Simulation summary

NbAs2 [C2/m]
functional: HSE06
calculated band-gap energy: 0.00 eV
lab value: band gap 0 eV (a metal, no gap)

Li2TlAsO4 [I-42m]
functional: r2SCAN+D4
V/N: 13.2 A^3/atom